CsMoO2(PO4) (Fddd): calculated and measured properties

Volume
- measured: 15.39 Å³/atom (diffraction)
- calculated, r2SCAN meta-GGA: 15.79 Å³/atom